DFT-LDA predicts that K$_2$UZrO$_6$ (Fm$\bar{3}$m, No. 225) has a volume per atom of 14 Å3/atom.
r2SCAN+rVV10 gives K$_2$CdTe$_2$ (Immm, No. 71) a volume per atom of 36 Å3/atom.
r2SCAN meta-GGA predicts that CdCN2 (I-4m2) has a volume per atom of 17 Å3/atom. When CdCN2 (R-3m) is measured, the volume is 13.10 Å³/atom (diffraction).
r2SCAN meta-GGA gives BiAlO$_3$ (P4mm, No. 99) a volume per atom of 12 Å3/atom.